Simulation summary

Formula, Space group, System, experiment, Theory, Remark, Result
monoclinic GeSi3O8, No. 5, -1.6% uniaxial strain along [100], -, DFT-PBEsol, -, atomic volume 14 Å³ per atom
tetragonal VW2Ge3Si3, No. 107, -, -, DFT-r2SCAN, -, length of lattice vector a 3.243 angstrom; length of lattice vector c 23.96 angstrom; D_calc 9.501 g/cm^3; average nearest-neighbor distance 2.591 angstrom
trigonal Ga3P2As, No. 156, -, -, PBEsol+D3(BJ), -, formation energy -0.3 eV atom⁻¹
tetragonal GaAl2, No. 139, at 7.5 GPa, -, revPBE, -, atomic volume 16 Å³ per atom
monoclinic BaNCSCl, No. 11, -1.5% uniaxial strain along [010], -, DFT-PBE, -, total (electronic + ionic) dielectric constant 8
rhombohedral Co4GeSi3, No. 146, at 12 GPa, -, DFT-PBE, -, atomic volume 11 Å³ per atom
LaYRh6Ga4, P6/mmm, -, -, rev-vdW-DF2, doubtful, N(E) within ~0.4 eV of E_F 0.525 states/eV per atom
orthorhombic In3Ga, No. 65, "-4.5% biaxial strain in the (100) plane, other dimensions held", -, DFT-r2SCAN, -, N(E) within ~0.2 eV of E_F 0.380 states/eV per atom; half-trace of the in-plane stress tensor (compression negative) -6.180 GPa
trigonal HfRuTiN3, No. 156, on the lattice of HfZrTiN3, -, DFT-PBE, -, N(E) within ~0.2 eV of E_F 0.586 states/eV per atom; unscreened plasma energy averaged over polarisation directions 2.642 eV; in-plane Drude plasma frequency 3.065 eV; ω_p ∥ c 1.466 eV; mean ρ_0 × λ over crystal directions 16.25 10⁻¹⁶ Ω m²; in-plane ρλ product 12.59 10⁻¹⁶ Ω m²
monoclinic Fe3CoB4, No. 6, +3% uniaxial strain along [010], -, DFT-PBE, -, maximum distance from Co to its first-shell neighbors 2.146 angstrom; ⟨ε_⊥⟩ -1.128 %
rhombohedral Cd2SnGeO6, No. 146, at 8 GPa, -, DFT-PBE, -, theoretical energy gap 1.1 eV
rhombohedral PbVN2, No. 166, at 12 GPa, -, DFT-PBEsol, -, length of lattice vector a 2.933 angstrom; length of lattice vector c 18.77 angstrom; D_calc 10.19 g/cm^3; average nearest-neighbor distance 2.164 angstrom; min. N–1NN distance 1.990 angstrom; maximum distance from N to its first-shell neighbors 1.990 angstrom
AgAlTe2, I-42d, -1.5% uniaxial strain along [100], unstrained AgAlTe2 (I-42d): c = 11.85 Å, DFT (LDA), -, length of lattice vector c 12.12 angstrom; D_calc 5.607 g/cm^3; average nearest-neighbor distance 2.634 angstrom; min. Ag–1NN distance 2.706 angstrom; maximum distance from Ag to its first-shell neighbors 2.707 angstrom; ⟨ε_⊥⟩ 0.609 %
tetragonal lithium indium diselenide, No. 140, -, -, DFT (LDA), -, formation energy -0.7 eV atom⁻¹
HgO, P3221, "+1.5% uniaxial strain along [1-100], other dimensions held", -, PBE+D3, -, strain energy 0.947 meV/atom; σ_uniaxial (tensile > 0) 1.198 GPa
rock salt strontium telluride, No. 225, -2.4% biaxial strain in the (111) plane, unstrained SrTe (Fm-3m): refractive index = 2.408 (at 589 nm), DFT-r2SCAN, -, ε_∞ (isotropic average) 5.553; isotropically averaged refractive index n(λ → ∞) 2.357; double refraction (n_e − n_o) 0.015
FeCoPd2, I-4m2, -, -, DFT-PBE, -, atomic volume 14 Å³ per atom
trigonal ZrSnTe4, No. 164, -, -, r2SCAN+D3(BJ), -, atomic volume 32 Å³ per atom
monoclinic In4Ga3AlN8, No. 6, +1% biaxial strain in the (001) plane, -, DFT-PBE, -, maximum distance from Al to its first-shell neighbors 1.983 angstrom; out-of-plane strain normal to (001) -0.801 %
LuGaAl2O6, R3, -, -, MACE-MPA-0 (machine-learned potential), -, elastic stiffness coefficient c44 87.53 GPa; isotropic Poisson ratio (VRH) 0.294; longitudinal sound speed in the polycrystalline material 6.944 km s⁻¹; aggregate shear-wave velocity V_S 3.751 km s⁻¹; Θ_D (elastic) 575.8 K
monoclinic In3AlO6, No. 8, -, -, DFT-PBE, -, atomic volume 13 Å³ per atom
rhombohedral KLiNb2O6, No. 146, -, -, WC, doubtful, hole effective mass (harmonic mean over directions) 2.182 m0
monoclinic magnesium zirconate, No. 8, -1.2% biaxial strain in the (001) plane, -, DFT-r2SCAN, -, maximum distance from Zr to its first-shell neighbors 2.288 angstrom; out-of-plane strain normal to (001) 1.083 %
monoclinic ZrTiSn2Se8, No. 10, -, -, DFT-PBEsol, doubtful: it includes the strain energy of another functional's geometry, formation energy -0.7 eV atom⁻¹
rhombohedral Na2NiO6, No. 148, on the lattice of Na2PdO6, -, DFT-PBEsol, -, N(E) within ~0.2 eV of E_F 0.691 states/eV per atom; DOS spin polarization near E_F -64.68 %; largest local magnetic moment (spin contribution) 0.724 μ_B
trigonal NbWAl10, No. 149, -, -, DFT-r2SCAN, -, atomic volume 15 Å³ per atom
orthorhombic HfPtSi, No. 62, +0.5% biaxial strain in the (001) plane, -, PET-OMat-S+D3(BJ) (machine-learned potential), -, strain energy 0.919 meV/atom; half-trace of the in-plane stress tensor (compression negative) 1.842 GPa
L12 AuCu3, Pm-3m, -, volume = 13.08 Å³/atom (diffraction), DFT-PBEsol, -, atomic volume 13 Å³ per atom
Be2Zn2SeSTe2, P3m1, -, -, revPBE, -, hole effective mass (harmonic mean over directions) 0.313 m0
monoclinic In3AlSb4, No. 8, +3% biaxial strain in the (010) plane, -, PET-OMat-S+D3(BJ) (machine-learned potential), -, atomic volume 35 Å³ per atom
orthorhombic Cu2BrI, No. 26, -, -, GFN1-xTB (tight binding), -, atomic volume 27 Å³ per atom
monoclinic In4AlN2As3, No. 5, -, -, PET-MAD-S 1.6 (machine-learned potential), without LO-TO splitting, highest-frequency Γ mode without LO–TO splitting 604 cm⁻¹